Computed values

| crystal | space group | functional | average volume per atom [Å³ per atom] | expt. |
|---|---|---|---|---|
| beta-cristobalite-type GeO2 | I-42d | r²SCAN | 16 | GeO2 (P42/mnm): volume 9.21 Å³/atom (diffraction) |
| ZnCu2Ge | No. 225 | r²SCAN | 13 | - |